r2SCAN+D3(BJ) predicts that GeClF3 (space group Cmc21, No. 36) (P = 3 GPa) has an average electron effective mass of 0.60 m_0.
DFT (PBEsol) predicts that Cu4MnNiGe2S8 (space group Amm2, No. 38) has an electronic DOS in a window of about ±0.4 eV centered on the Fermi energy of 0.412 states/eV per atom, a spin polarization ratio near the Fermi energy of 2.23 % and a max. atomic spin moment ms of 3.982 μB.
BEEF-vdW predicts that Cu6Pb (space group R-3m, No. 166) has a formation enthalpy of 0.15 eV/atom.
hybrid DFT (HSE06) predicts that Bi3SbS3 (space group P21/m, No. 11) has a theoretical density of 6.370 g/cc, an avg. NN distance rNN of 2.692 Å, a lattice parameter along the a axis of 8.913 Å, a unit-cell edge length b of 4.134 Å, a lattice parameter c of 11.97 Å and a β (conventional cell) of 93.20 degrees.
DFT (PBEsol) gives AuAsF4 (space group Pmn21, No. 31) (in the AgAsF4 lattice) a calculated band gap of 0.87 eV.
DFT (PBEsol) gives ordered Ba3Mg0.5Hg0.5 (space group I4/mmm, No. 139) (remark: without LO-TO splitting) a maximum zone-center phonon frequency (no LO-TO splitting) of 163 cm-1.
DFT (PBEsol) predicts that MnFeGe2 (space group P4/mmm, No. 123) has an atomic volume of 11.8 Å³/atom.
DFT (PBEsol) predicts that MnRh (space group Pm-3m) has an index of refraction at 193 nm of 0.875.
rVV10 predicts that C6H6BFO2 (space group P21/c, No. 14) has an atomic volume of 9.4 Å³/atom. In experiments on it, the volume is 10.13 Å³/atom (294 K, diffraction).
TASK gives Mn3CoNi4 (space group P4/mmm, No. 123) (+3% biaxial strain parallel to (001)) a total magnetic moment per atom of 1.96 μB per atom.
HISS predicts that Pt2NiZn (space group I4/mmm) (spins ferromagnetic) has an electronic DOS in a window of about ±0.4 eV centered on the Fermi energy of 0.194 states/eV per atom, a spin polarization ratio near the Fermi energy of -1.59 % and a max. atomic spin moment ms of 1.416 μB.
DFT (r2SCAN) gives Sr3Sc2O7 (space group I4/mmm, No. 139) an atomic volume of 14.6 Å³/atom.
hybrid DFT (HSE06) predicts that Pd2Au3In2 (space group C2/m, No. 12) has a formation enthalpy of -0.41 eV/atom.
HSE06+D3 predicts that C10H14MgN4O8 (space group P-1, No. 2) (+0.75% biaxial strain parallel to (001)) has a calculated min. direct gap of 4.833 eV.
hybrid DFT (HSE06) predicts that GaSnBi (space group I4mm) (+1% biaxial strain in the (100) plane) has an atomic volume of 25.9 Å³/atom.
DFT-LDA predicts that silver cyanide (AgCN) (space group R3m, No. 160) (-0.5% biaxial strain parallel to (11-20)) (remark: doubtful: it relaxed to a cell whose proportions differ from the given one's by over 8%) has an atomic volume of 15.9 Å³/atom.
DFT (PBEsol) gives Ti2InTe4 (space group P2/m, No. 10) a G_Hill of 18.32 GPa, an E_VRH of 46.01 GPa, an isotropic Poisson ratio (VRH) of 0.255, a vL (polycrystal) of 3.080 km/s, a transverse acoustic velocity vT in polycrystalline form of 1.765 km/s and a Debye temperature from elastic constants of 189.8 K.
r2SCAN+D3(BJ) gives CBrAs (space group R3m, No. 160) (-0.5% biaxial strain parallel to (0001)) a harmonic average of the effective mass of holes over crystal directions of 1.052 m_0, an energy difference ΔE with respect to the unstrained lattice of 0.078 meV per atom and a direction-averaged in-plane stress σip (positive for tension) of -0.084 GPa.
DFT (r2SCAN) gives Ca8Co (space group Fm-3m, No. 225) an atomic volume of 38.4 Å³/atom.
PET-OMAD-S (machine-learned potential) predicts that MgHg2S2Se (space group I4mm, No. 107) has a G_Hill of 28.18 GPa, an E_VRH of 74.10 GPa, an elastic tensor component C11 of 122.2 GPa, an elastic tensor component C12 of 63.38 GPa, an elastic tensor component C13 of 45.74 GPa and an elastic tensor component C33 of 74.17 GPa.
hybrid DFT (HSE06) predicts that AgNaIn2Se4 (space group I-42m, No. 121) has a theoretical density of 4.795 g/cc, an avg. NN distance rNN of 2.643 Å, a lattice parameter along the a axis of 5.928 Å, a lattice parameter c of 13.33 Å and an average Se-site bond length (4 nearest neighbors) of 2.680 Å.
DFT (r2SCAN) predicts that In4Al3P5As2 (space group R3m, No. 160) (under uniaxial strain of +3% in the [11-20] direction, other dimensions fixed) has an energy difference ΔE with respect to the unstrained lattice of 8.461 meV per atom and a uniaxial stress σ (positive in tension) of 3.677 GPa.
DFT (PBEsol) predicts that NbWCo3 (space group Cc) has a formation enthalpy of -0.07 eV/atom.
hybrid DFT (HSE06) predicts that orthorhombic zinc germanium nitride (under uniaxial strain of +2% in the [001] direction, other dimensions fixed) has a calculated min. direct gap of 3.041 eV. As measured, unstrained ZnGeN2 (orthorhombic, Pna21) has a band gap of 3.3 eV.